{"compound": "orthorhombic Cu₂GeSe₃", "system": "(100) slab, 6.1 Å slab", "method": "DFT-PBE", "average DOS within approximately ±0.2 eV of the Fermi level [states/eV per atom]": 0.408}
{"compound": "PbCsBr₃", "space_group": "#140", "system": "(100) slab, 8.3 Å slab", "method": "PET-OMat-S (machine-learned potential)", "surface energy σ [J m-2]": 0.08}
{"compound": "SiGe", "space_group": "#8", "system": "Bi_Ge (site 4 of 5), x_Bi = 6.67%", "method": "DFT-PBEsol", "remark": "doubtful: the k-points may have missed a band edge, or a crossing of bands", "calculated width of the largest electronic gap close to EF [eV]": 0.419, "expt.": "Si0.5Ge0.5 (alloy, amorphous): optical gap 1.45 eV (film, hydrogenated a-Si,Ge:H, about 50 at.% Ge, glow discharge, Tauc plot)"}
{"compound": "PdCoGeSi", "space_group": "#99", "method": "DFT-PBE", "remark": "without LO-TO splitting", "highest Γ-point phonon frequency [cm⁻¹]": 338}
{"compound": "AlTlPAs", "space_group": "#156", "system": "(112̄0) slab, 6.2 Å slab", "method": "optB86b-vdW", "IP [eV]": 5.33}
{"compound": "B1 TiC", "system": "(001) slab, 10.7 Å slab", "method": "DFT-r2SCAN", "average DOS within approximately ±0.2 eV of the Fermi level [states/eV per atom]": 0.132}
{"compound": "zinc blende AlN", "system": "(110) slab, 9.3 Å slab", "method": "HSE06@PBE", "calculated Eg (direct) [eV]": 4.113, "expt.": "AlN (F-43m): smallest direct gap 5.93 eV (film, spectroscopic ellipsometry)"}
{"compound": "MgNiH2", "space_group": "P4/mmm", "system": "neutral H vacancy, under +1% of biaxial strain in the (001) plane (on the ordered crystal's own axes), 32-atom cell", "method": "vdW-DF-cx", "average DOS within approximately ±0.4 eV of the Fermi level [states/eV per atom]": 0.174}
{"compound": "LiGe", "space_group": "#141", "method": "DFT-PBE", "average DOS within approximately ±0.4 eV of the Fermi level [states/eV per atom]": 0.214}
{"compound": "Sn2SeS3", "space_group": "P-3m1", "method": "r2SCAN+D3(BJ)", "mean atomic volume [Å³ per atom]": 23.9}
{"compound": "Hg₂Cd₂Se₃Te", "space_group": "#6", "system": "V_Te⁰, periodic cell with 32 atoms", "method": "DFT-r2SCAN", "calculated width of the largest electronic gap close to EF [eV]": 1.023, "calculated E_LUMO − E_HOMO [eV]": 1.023}
{"compound": "TiSiC₂", "space_group": "#156", "system": "In_Ti (site 3 of 3), 1 out of 9", "method": "DFT-PBEsol", "remark": "doubtful", "total magnetization of the cell [Bohr magnetons]": 0.247, "maximum local spin moment [Bohr magnetons]": 0.006}